Computed values

crystal  space group  case  method  remark  result  experiment
monoclinic ScCa2SbO6  P2_1/c  -  HSE06 hybrid DFT  -  lattice thermal conductivity along a at 300 K by the Boltzmann equation in HSE06 6.53 W/(m K); lattice thermal conductivity along b at 300 K by the Boltzmann equation in HSE06 6.48 W/(m K); lattice thermal conductivity along c at 300 K by the Boltzmann equation in HSE06 6.87 W/(m K); free path beyond which half of the heat is carried at 300 K by the Boltzmann equation in HSE06 41.1 nm; mean lattice thermal conductivity with one isotope of each element at 300 K by the Boltzmann equation in HSE06 6.72 W/(m K); share of the heat-carrying phonons' scattering that is by four-phonon collisions at 300 K by the Boltzmann equation in HSE06 9.2 %  -
orthorhombic Mo3B  Cmcm  -  r2SCAN meta-GGA  -  formation energy -0.19 eV/atom  -
cubic HfAg3NaTe4  P-43m  -  r2SCAN meta-GGA  -  lattice thermal conductivity along a at 300 K by the Boltzmann equation in r2SCAN 0.81 W/(m K); lattice thermal conductivity along b at 300 K by the Boltzmann equation in r2SCAN 0.81 W/(m K); lattice thermal conductivity along c at 300 K by the Boltzmann equation in r2SCAN 0.81 W/(m K); free path beyond which half of the heat is carried at 300 K by the Boltzmann equation in r2SCAN 18.7 nm; mean lattice thermal conductivity with one isotope of each element at 300 K by the Boltzmann equation in r2SCAN 0.82 W/(m K); share of the heat-carrying phonons' scattering that is by four-phonon collisions at 300 K by the Boltzmann equation in r2SCAN 25.5 %  -
monoclinic Ge2SiAs3  C2/m  -  r2SCAN+rVV10  -  volume 23.4 Å³/atom  -
tetragonal AlInMgS4  P4_122  -  r2SCAN+rVV10  -  net magnetic moment 0.00 μB/atom  -
rhombohedral Bi3Y4Te  R-3m  -  r2SCAN meta-GGA  -  width of the hyperbolic range of photon energy 0.00 eV; chroma C* 1; lightness L* 69.3; redness a* -1; yellowness b* 0.0; least plasma energy over polarisations 2.86 eV  -
monoclinic Ga4Se3S2  C2/m  -  isotropic Eliashberg theory in r2SCAN  -  superconducting temperature by isotropic Eliashberg theory 1.9 K  -
9R-BaMnO3  R-3m  -  r2SCAN+U  -  net magnetic moment 0.00 μB/atom  -
cubic ordered Mg0.75Zn0.25Te  P-43m  -  r2SCAN+rVV10  -  lattice thermal conductivity along a at 300 K by the Boltzmann equation in r2SCAN 11.02 W/(m K); lattice thermal conductivity along b at 300 K by the Boltzmann equation in r2SCAN 11.02 W/(m K); lattice thermal conductivity along c at 300 K by the Boltzmann equation in r2SCAN 11.02 W/(m K); free path beyond which half of the heat is carried at 300 K by the Boltzmann equation in r2SCAN 189.9 nm; mean lattice thermal conductivity with one isotope of each element at 300 K by the Boltzmann equation in r2SCAN 11.45 W/(m K); share of the heat-carrying phonons' scattering that is by four-phonon collisions at 300 K by the Boltzmann equation in r2SCAN 18.9 %  -
brownmillerite-type Fe2Sr2O5  Ima2  -  r2SCAN+U+rVV10  -  formation energy -2.42 eV/atom  formation enthalpy -2.455 eV/atom (298 K)
monoclinic TiHf5C6  C2/m  -  phonons alone in r2SCAN, at 300 K  -  mean free path of electrons at 300 K in r2SCAN 20.6 nm  -
Ba2Mn2O5  Cmcm  -  r2SCAN+U  -  net magnetic moment 0.00 μB/atom  -
tetragonal Ag2Zr  I4/mmm  -  r2SCAN meta-GGA  -  density 8.99 g/cm³; cohesive energy 3.86 eV/atom; states at Fermi level 0.287 per eV per atom  -
tetragonal OsBaSi  P4/nmm  -  r2SCAN meta-GGA  -  width of the hyperbolic range of photon energy 0.00 eV; chroma C* 11; lightness L* 59; redness a* 3; yellowness b* -11; least plasma energy over polarisations 1.52 eV  -
rhombohedral Fe15Cr2Sm2  R-3m  -  r2SCAN meta-GGA  4f moments left out  largest atomic moment 2.83 μB; magnetisation 1.59 T; size of the spin polarisation at Fermi level 35 %  -
Hf3MoN6  Cmc21  -  r2SCAN meta-GGA  -  lattice thermal conductivity in its best direction at 300 K by the Boltzmann equation in r2SCAN 7.33 W/(m K)  -
SrCaYBiO6  P-1  wavelength: 589  HSE06 with independent particles  -  absorption coefficient at 589 nm on HSE06's bands 0 per μm; electronic permittivity by independent particles on HSE06's bands 3.76; Abbe number on HSE06's bands 25.8  -
rhombohedral Sc2GeSe  R-3m  -  the RPA on the rivals' mixture (on r2SCAN's orbitals)  -  energy above the rivals' mixture by the RPA 5 meV per atom  -
tetragonal AlNaSe2  I-42d  -  r2SCAN+rVV10  -  formation energy -1.21 eV/atom  -
LaMg8Al4  I4/mmm  -  r2SCAN meta-GGA  -  root-mean-square Fermi velocity 6.76 10⁵ m/s; plasma frequency along a 3.90 eV; plasma frequency along b 3.90 eV; plasma frequency along c 6.10 eV  -
Cd(OH)Cl  P63mc  (10-10) surface  r2SCAN+rVV10  -  surface energy 0.51 J/m2  -
Hf2TcAl  P4/mmm  -  r2SCAN meta-GGA  -  shear modulus 88 GPa; Young's modulus 222 GPa  -
cubic ordered PbZr0.5Ti0.5O3  Fm-3m  -  r2SCAN meta-GGA  -  electronic permittivity by r2SCAN 6.76  PbZr0.5Ti0.5O3 (perovskite, P4mm): electronic permittivity 5.64 (film, spectroscopic ellipsometry)
wolframite TaInO4  P2/c  gap: G0W0  r2SCAN with the gap of G0W0@r2SCAN, with independent particles  -  highest principal long-wave refractive index 2.06; energy of the single oscillator that stands for its dispersion 9.8 eV  -